Simulation summary

r²SCAN predicts that LaSi2NbO8 (I-4m2) has an elastic stiffness coefficient c33 of 449.2 GPa, an elastic stiffness coefficient c44 of 55.80 GPa, a ν_H of 0.336, a longitudinal sound velocity v_l (polycrystalline) of 7.607 km s⁻¹, a v_t (polycrystal) of 3.779 km s⁻¹ and a Debye temperature (elastic) of 553.7 K.
r²SCAN gives ordered Mg₀.₇₅Zn₀.₂₅O (P4/nmm, tetragonal) (-1.5% biaxial strain in the (001) plane) an a-axis lattice constant of 2.939 angstrom, a lattice parameter c of 17.06 angstrom, a crystallographic density D_x of 4.560 g cm⁻³, an average nearest-neighbor distance of 2.078 angstrom, a shortest center-to-vertex distance in the O coordination polyhedron of 2.078 angstrom and a distance from O to its farthest first-shell neighbor of 2.167 angstrom.
rVV10 gives Sc₂Cl₂I₃Br (P1, triclinic) a calculated E_gap of 1.91 eV.
OFR2 predicts that Ga4NPAs2 (Amm2) (remark: doubtful: it includes the strain energy of another functional's geometry) has a heat of formation of -0.27 eV per atom.
PBEsol gives Pd₂Mg₅Sr (Immm, orthorhombic) an incompressibility of 46 GPa.
Experiment gives TaInO4 (P2/c) a volume of 11.98 Å³/atom (diffraction). r²SCAN gives TaInO₄ (Cmmm, orthorhombic) a volume of 12.4 A^3/atom.
PET-OMAD-S (machine-learned potential) predicts that CuAgBa₂S₄ (P4/mmm, tetragonal) has an incompressibility of 55 GPa.
PBEsol gives Al₇Cu (P1̄, triclinic) a DOS within ~0.2 eV of E_F of 0.350 states/eV per atom.
PBEsol gives AgCuGa2 (I-4m2) an elastic stiffness coefficient c44 of 7.36 GPa, a direction-averaged Drude plasma frequency of 8.688 eV, a ħω_p,ab of 8.869 eV, a ħω_p,c of 8.315 eV, a direction-averaged ρλ of 7.337 10⁻¹⁶ Ω m² and a resistivity–mean free path product in the basal plane of 7.238 10⁻¹⁶ Ω m².
HSE06 gives PtSi4C4Sn (P3m1) (+1% biaxial strain in the (11-20) plane) a calculated E_gap of 0.00 eV.
PET-OMAD-S (machine-learned potential) gives SrBaN₂Cl (P1̄, triclinic) a VRH shear modulus G of 22.51 GPa, a Hill-averaged Young's modulus of 57.38 GPa, a highest Γ-point phonon frequency of the simulation cell of 1302 cm⁻¹, an energy of mixing ΔE_mix (reference states: Sr₂N₂Cl and Ba₂N₂Cl, both in space group C2/c) of 11.56 meV/atom, a ν_H of 0.274 and a longitudinal sound velocity v_l (polycrystalline) of 3.979 km s⁻¹.
PET-OMat-S (machine-learned potential) predicts that ordered Si₀.₄₃₇₅Ge₀.₅₆₂₅ (P3m1, trigonal) (+0.8% uniaxial strain along [0001]) has a total energy per atom referenced to zero strain of 0.642 meV/atom and a uniaxial normal stress (compression negative) of 1.204 GPa.
LDA gives Mg₂Hg₂Se₃Te (P4̄m2, tetragonal) an elastic stiffness coefficient c33 of 54.09 GPa, an elastic stiffness coefficient c44 of 21.71 GPa, a ν_H of 0.365, a longitudinal sound velocity v_l (polycrystalline) of 3.411 km s⁻¹, a v_t (polycrystal) of 1.571 km s⁻¹ and a Debye temperature (elastic) of 173.5 K.
EAM (force field) gives CuNiCo (P4mm, tetragonal) a lowest optical phonon frequency at Γ (imaginary shown as negative) of 99.45 cm⁻¹.
PET-OMat-S+D3(BJ) (machine-learned potential) predicts that Sc3GaN4 (I4/mmm) (at 5 GPa) has a volume of 10.7 A^3/atom.
HSE06 gives ordered CoGa₀.₅Al₀.₅ (P4/mmm, tetragonal) (remark: doubtful: it includes the strain energy of another functional's geometry) a heat of formation of -0.26 eV per atom.
In the lab, S (Fddd) at ambient pressure shows a band gap of 2.5 eV. AK13 predicts that S (Cmme, orthorhombic) (at 0.5 GPa) has a calculated E_gap of 1.71 eV.
PBEsol gives ZnPtBa (P6₃/mmc, hexagonal) a heat of formation of -0.61 eV per atom.
Experimentally, Bi2S3 (Pnma) has a smallest direct gap of 1.7 eV (electrodeposited film). HSE12 gives orthorhombic Bi₂S₃ a calculated minimum direct band gap of 2.289 eV.
HSE06 gives Tl₃TeI (C2/m, monoclinic) a calculated minimum direct band gap of 1.279 eV.
PBEsol predicts that α-Pt₂Si has a DOS within ~0.2 eV of E_F of 0.250 states/eV per atom, a mean carrier speed at the Fermi energy of 10.47 10⁵ m/s, a direction-averaged Drude plasma frequency of 7.283 eV, a ħω_p,ab of 6.086 eV, a ħω_p,c of 9.223 eV and a direction-averaged ρλ of 10.67 10⁻¹⁶ Ω m².
DD-r2SCANH predicts that RbCl₂F (P4/mmm, tetragonal) has a calculated minimum direct band gap of 5.892 eV.
HSE06 predicts that InAgHf (P6₃/mmc, hexagonal) has a DOS within ~0.2 eV of E_F of 0.525 states/eV per atom.
GW (G₀W₀@r2SCAN) predicts that GaZn₂AgTe₄ (I4̄2m, tetragonal) has a calculated minimum direct band gap of 1.851 eV.
rev-vdW-DF2 gives ZrWSe2Te2 (P2/m) a calculated E_gap of 0.00 eV.
SOGGA predicts that InPtZr (P6̄2m, hexagonal) has a heat of formation of -0.83 eV per atom.
PBEsol gives Ge₃TiO₈ (P2/m, monoclinic) a volume of 9.7 A^3/atom.
PET-OMat-S+D3(BJ) (machine-learned potential) predicts that Al₂Li₂S₃Se (C2, monoclinic) has a Debye temperature (elastic) of 363.8 K.
HSE06 gives AlZn₂CuLa (Imm2, orthorhombic) a DOS within ~0.2 eV of E_F of 0.571 states/eV per atom.
evGW@r2SCAN predicts that AlSiTe₃ (C2/m, monoclinic) (+1.5% biaxial strain in the (001) plane, other dimensions held) has a calculated minimum direct band gap of 2.081 eV.
optB88-vdW gives Zn₂Ni₂NbTi (P3̄m1, trigonal) (+2% uniaxial strain along [1-100]) a calculated E_gap of 0.00 eV.
PBEsol+D3(BJ) predicts that Ca₄As₂ClI (R3̄m, rhombohedral) has a m_h* (harmonic average over directions) of 0.531 m0.